Computed values

Formula & Symmetry & System & Theory & Volume [Å³/atom] & lab value \\
\hline
AlCuHg2S4 & I-42m & - & SOGGA11-X & 22.7 & - \\
BaAgP & P63/mmc & - & GGA-PBEsol & 25.0 & volume = 25.76 Å³/atom (diffraction) \\
RbTaO3 (rubidium tantalate) & R-3 & - & MACE-MPA-0 (machine-learned potential) & 17.0 & RbTaO3 (C2/m): volume = 16.53 Å³/atom (diffraction) \\
As2Ge2NbTi & P4mm & - & r²SCAN+SOC & 16.8 & - \\
AgMgY2 & P4mm & - & AM05 & 24.7 & - \\
CsCl-type nickel monoaluminide & - & - & DFT-LDA & 11.4 & volume = 11.96 Å³/atom (diffraction) \\
Cu4InLa & F-43m & +1% biaxial strain in the (001) plane & GGA-PBEsol & 16.3 & - \\
SrMgZnSi2 & I-4m2 & - & HSE12s & 20.9 & - \\
AgSbS & C2/m & at 3 GPa & AM05 & 21.7 & - \\
Be3HgS2Se2 & Pmm2 & - & MACE-MPA-0 (machine-learned potential) & 18.7 & - \\
NbRbSe3 & Cmc21 & - & HSE & 30.1 & - \\
At2BaCdH2O2 & Cm & - & DFT-LDA & 23.2 & - \\